DFT results

Crystal; Symmetry; Case; Theory; Remark; Volume [Å³ per atom]; experiment
BaCaSTe; P21/m; -; DFT (PBEsol); -; 31.2; -
Zr4Ta2BiSb; P4/mmm; 2 + 2 superlattice; DFT (PBEsol); -; 20.9; -
rhombohedral NbWS4 (niobium tungsten sulfide); R-3m, No. 166; (2,2) superlattice; r²SCAN+D3(BJ); -; 18.9; -
orthorhombic VCrB2 (vanadium chromium boride); Amm2, No. 38; (1,1) superlattice; DFT (PBEsol); -; 8.5; -
monoclinic In2SeSH2; Pm, No. 6; (2,2) superlattice; HSE06+D3; -; 23.9; -
hexagonal bismuth selenoiodide; P63mc, No. 186; -; optPBE-vdW; -; 36.6; BiSeI (Pnma): volume 32.34 Å³/atom (293 K, diffraction)
MnNiS2; P-4m2; -; DFT-LDA; -; 15.2; -
Fe3Co; Pmmn; -; PET-OMat-S (machine-learned potential); -; 10.6; -
tetragonal SmBiO2Br2; P4mm, No. 99; (1,1) superlattice; rev-vdW-DF2; -; 20.5; -
rhombohedral ordered AlP0.5Sb0.5; R-3m, No. 166; -; r2SCAN meta-GGA; -; 19.6; -
perovskite potassium tantalate; -; -; PET-OMAD-S+D3(BJ) (machine-learned potential); -; 12.5; volume 12.69 Å³/atom (298 K, diffraction)
hexagonal ordered Hf2OsAl1.5In1.5; P-6m2, No. 187; (1,1) superlattice; r2SCAN meta-GGA; -; 18.3; -
hexagonal Cs2MnCdBr6 (cesium manganese cadmium bromide); P-6m2, No. 187; (2,2) superlattice; LDA+U; not the ground state; 30.5; -
orthorhombic ordered Y2Al0.5Ga0.5Sn2; Pmmn, No. 59; (2,2) superlattice; PET-OMat-S (machine-learned potential); -; 25.7; -
orthorhombic Sc-Cu-Ag-Sn compound ScCu2Ag2Sn; Imm2, No. 44; (1,1) superlattice; DFT (PBEsol); -; 16.7; -
beta-NiMn; -; -; DFT (PBEsol); -; 11.8; volume 13.23 Å³/atom (diffraction)